Simulation summary

orthorhombic Ga₄AsP₃ in Amm2 | DD-r2SCANH with spin-orbit coupling | calculated band gap: 2.07 eV [expt.: GaP0.75As0.25 (alloy, F-43m): band gap = 2.12 eV (300 K, indirect, single-crystal epitaxial film, optical measurement)]
orthorhombic BeCsSbSe₃ in Cmc2₁ | HSE06 | calculated band gap: 1.20 eV
monoclinic Zn₂MnPd₂O₈ (zinc manganese palladium oxide) in C2/m | r2SCAN | calculated band gap: 1.31 eV
RbSb5S8 in Cm | an optimally tuned hybrid with spin-orbit coupling | calculated band gap: 1.47 eV
monoclinic TlZrF₅ (thallium zirconium fluoride) in P2₁/c | HSE06 | calculated band gap: 5.87 eV
Cu2SnSeS2 in Cc | HSE06 | calculated band gap: 0.74 eV
sulvanite NbCu₃Te₄ | DD-RSH-CAM with spin-orbit coupling | calculated band gap: 1.60 eV
alpha-sodium aluminate in R-3m | r2SCAN | calculated band gap: 5.90 eV
orthorhombic Pb₂MgO₃ (lead magnesium oxide) in Pnma | HSE06 | calculated band gap: 2.68 eV
Y2ZrO5 in Cmcm | DD-r2SCANH with spin-orbit coupling | calculated band gap: 7.01 eV
orthorhombic Ru₂EuCP in Cmcm | r2SCAN | calculated band gap: 0.00 eV
orthorhombic Ga₂AlN₃ (gallium aluminum nitride) in Cmc2₁ | TASK | calculated band gap: 3.93 eV [expt.: Ga2AlN3 (alloy, P63mc): band gap = 4.09 eV (film, photoluminescence peak)]
monoclinic TlCoF₅ (thallium cobalt fluoride) in C2/c | r2SCAN | calculated band gap: 0.00 eV
cubic FeAl (iron monoaluminide) in Pm-3m, no spin | r2SCAN | calculated band gap: 0.00 eV [expt.: FeAl (Pm-3m): band gap = 0 eV (metallic, no gap)]
wolframite-type MgWO4 in P2/c | HSE06 | calculated band gap: 4.87 eV [expt.: band gap = 4.06 eV (wolframite, direct, optical absorption)]
Cu3NbSe2S2 in Cmm2 | HSE06 | calculated band gap: 2.32 eV